crystal	symmetry	system	measured	functional	remark	result
Mg3SeTe2	Immm	-	-	PET-OMat-S (machine-learned potential)	-	formation energy -0.93 eV/atom
ordered SnTe0.5S0.5	P4/mmm	-	-	PET-OMat-S (machine-learned potential)	-	formation energy -0.28 eV/atom
Zn2SSe	Cm	-	-	r2SCAN	-	average electron effective mass 0.16 m0
Li3Pb	Fm-3m	-	volume 18.69 Å³/atom (diffraction)	r2SCAN+D3(BJ)	-	mean atomic volume 17.9 Å3/atom
Cd4Hg2SeS5	P3m1	+4.5% biaxial strain in the (11-20) plane	-	PBE	-	avg. in-plane stress (+ = tension) 3.422 GPa
GaAl2As3	Cmcm	at 2 GPa	-	PBE	-	mean atomic volume 22.2 Å3/atom
antifluorite K2O	Fm-3m	-0.8% uniaxial strain along [111]	-	PBE0@PBE	-	calculated bandgap 4.09 eV
RhTe	P63/mmc	-	-	PBE	-	density of states within about 0.2 eV of the Fermi energy 0.679 states/eV per atom
MoMn6Co	P-6m2	-	-	PBEsol	-	density ρ 9.184 g/cc; average distance from each atom to its closest neighbor 2.430 Å; lattice constant a 5.013 Å; cell parameter along the c axis 4.025 Å; average distance from the Mn site to its 12 nearest neighbors 2.490 Å
Bi5Sb3Se12	Pm	-	-	MACE-MPA-0+D3(BJ) (machine-learned potential)	-	lowest ω_opt(Γ) (< 0 if imaginary) 14.64 cm⁻¹
Cs2Te3	Cmc2_1	-	-	PBEsol	-	lattice constant a 8.344 Å; lattice parameter b 12.20 Å; cell parameter along the c axis 8.373 Å; density ρ 5.057 g/cc; average distance from each atom to its closest neighbor 3.215 Å
CaMg2Sb2	P-3m1	-	volume 28.51 Å³/atom (diffraction)	PBE+D3	-	mean atomic volume 28.5 Å3/atom
SnZnSe2	R-3m	-	-	r2SCAN	-	density of states within about 0.2 eV of the Fermi energy 0.098 states/eV per atom
stannite Cu2CdSnSe4	I-42m	+1% biaxial strain in the (001) plane	-	PBE	doubtful	avg. in-plane stress (+ = tension) 0.516 GPa
ordered CdS0.5Se0.5	Cm	Cm order with 44% unlike pairs	-	LDA	-	mean atomic volume 25.9 Å3/atom
ordered In0.5Ga0.5S	R3m	-	-	PBE+D3	-	formation energy -0.67 eV/atom
ordered Mg0.4Zn0.6O	Imm2	+1% biaxial strain in the (010) plane	Mg0.4Zn0.6O (alloy, wurtzite, P63mc): optical gap 4.35 eV (film, 298 K, approximate, excitonic absorption edge, barrier layers, optical transmittance)	PBE	-	calculated bandgap 1.57 eV
ordered Cd0.5Zn0.5Se0.5Te0.5	P3m1	-	-	HSEsol	-	calculated minimum direct band gap 1.383 eV
YTiO3	Pm-3m	-	-	PBEsol	-	density of states within about 0.2 eV of the Fermi energy 0.385 states/eV per atom
CdHgBe3Se5	Imm2	+2.4% uniaxial strain along [100]	-	PBE	-	calculated minimum direct band gap 1.113 eV
ordered AlP0.25As0.75	Cm	-	-	GLLB-SC	-	harmonic mean of the directional hole effective masses 0.385 m0
In2GaP3	Imm2	-	-	r2SCAN	without LO-TO splitting	highest-frequency Γ mode without LO–TO splitting 366 cm⁻¹
Mn4NiZn5	Cmmm	-	-	PBE	-	density of states within about 0.2 eV of the Fermi energy 0.577 states/eV per atom; spin polarization around the Fermi energy -56.42 %; maximum local spin moment 2.731 μ_B
HfNbCrN3	P3m1	-1% uniaxial strain along [0001]	-	AM05	-	density of states within about 0.2 eV of the Fermi energy 0.371 states/eV per atom; spin polarization around the Fermi energy -7.14 %; maximum local spin moment 2.134 μ_B
hexagonal NiTe	-	-	-	PET-OMat-S (machine-learned potential)	without LO-TO splitting	highest-frequency Γ mode without LO–TO splitting 191 cm⁻¹
MoFeAl	I4mm	-	-	PBEsol	-	lattice constant a 2.839 Å; cell parameter along the c axis 9.620 Å; density ρ 7.660 g/cc; average distance from each atom to its closest neighbor 2.490 Å
Na2ClF	P4/mmm	-	-	PET-MAD-S 1.6 (machine-learned potential)	-	mean atomic volume 17.9 Å3/atom
CuCrHfSe4	P2/m	+2% uniaxial strain along [001]	-	SCAN	-	magnetization M 0.43 μ_B/atom
B3AlP2As2	R3m	-	-	PBE	-	density ρ 3.813 g/cc; average distance from each atom to its closest neighbor 2.056 Å; lattice constant a 3.416 Å; cell parameter along the c axis 35.06 Å; average distance from the B site to its 4 nearest neighbors 2.059 Å
Zr3STe5	P3m1	-3% biaxial strain in the (0001) plane	-	r2SCAN+D3(BJ)	-	density of states within about 0.2 eV of the Fermi energy 0.244 states/eV per atom; strain energy 15.91 meV per atom; avg. in-plane stress (+ = tension) -2.896 GPa
YNi2Al3	P6/mmm	-3% biaxial strain in the (11-20) plane	-	PBEsol	doubtful: the average over energy may be far from the value at the Fermi level itself, and can even change the other way	density of states within about 0.4 eV of the Fermi energy 0.482 states/eV per atom
BCT-ZnO	-	-	ZnO (wurtzite, P63mc): hole mass 0.59 m_e	RPBE	-	harmonic mean of the directional hole effective masses 0.487 m0